Computed values

crystal; space group; case; method; remark; result; observed
PdSi; P213; Sn substituting for Si, 1 in 16; r2SCAN+rVV10; doubtful: it includes the strain energy of another functional's geometry; substitution energy 0.2 eV; -
MgZnO2; Cm; -; PBE; -; volume 12 Å³/atom; -
TaMo; -; (010) film, about 9 Å thick ({110} on the underlying cubic axes), with W for the outermost Ta; PBE; -; "mean distance to the nearest neighbour 2.720 Å; height between the outermost atoms 6.778 Å; distance from a replaced site to the nearest atom of the rest of the film 2.738 Å"; -
orthorhombic Li₂NiO₂; -; neutral oxygen monovacancy, 45-atom supercell, referenced to the pure elements; r2SCAN; -; formation energy 4.5 eV; -
monoclinic HfTiIr₂Si₄; Pm; substitutional zinc impurity at the silicon site (site 4 of 4), with 12.5% zinc and +2% equibiaxial strain parallel to (001) in the ordered crystal's frame; PBEsol; -; "lattice constant a 4.782 Å; lattice constant b 3.942 Å; lattice constant c 6.276 Å; mean distance from the doped site to its 9 nearest neighbours 2.636 Å; change in volume per atom 0.341 %"; -
tetragonal RuNiAl₂(110); P4/mmm; slab thickness = 6.3 Å; PBE; doubtful: it includes the strain energy of another functional's geometry; surface energy 1.9 J/m2; -
monoclinic Hf₂ZrSe₆; C2/m; sheet, 2 layers thick; PBE+D3(BJ); -; electron affinity 5.1 eV; -
monoclinic BiSb₃Se₃Te₃; Cm; neutral selenium monovacancy (site 2 of 3), 30-atom supercell, referenced to the pure elements; LDA; doubtful: it includes the strain energy of another functional's geometry; formation energy 1.7 eV; -
SrEuMg4Sb4; P2/m; -; PBEsol; -; largest spin moment on one atom 6.844 μB; -
tetragonal Ni₂TlSe₂; I4/mmm; -; r2SCAN; -; calculated band gap 0.0 eV; band gap = 0 eV (metallic, no gap)
InSb; -; (110) film, about 9 Å thick, with Bi for the outermost Sb; PBEsol; -; calculated smallest direct gap 0.557 eV; -
Pt; Fm-3m; (001) surface, 9.9 Å film; revPBE; doubtful: it includes the strain energy of another functional's geometry; surface energy 1.6 J/m2; Pt (Fm-3m): mean surface energy = 2.28 J/m² (at the melting point)
monoclinic MgSnO₂; Pm; neutral magnesium monovacancy (site 2 of 3), 24-atom supercell, referenced to the pure elements; MACE-MPA-0 (machine-learned potential); doubtful: it includes the strain energy of another functional's geometry; formation energy 4.1 eV; -
rhombohedral Cd₂Zn₃S₃Se₂(11-20); R3m; slab thickness = 8.0 Å; PBEsol; -; surface energy 0.4 J/m2; -
monoclinic CdSn₂O₃(100); C2/m; slab thickness = 4.6 Å; PBE; -; electron affinity 3.4 eV; -
LiGeTaO5; C2/c; In substituting for Ge, 1 in 4; SevenNet-0 (machine-learned potential); -; substitution energy 2.3 eV; -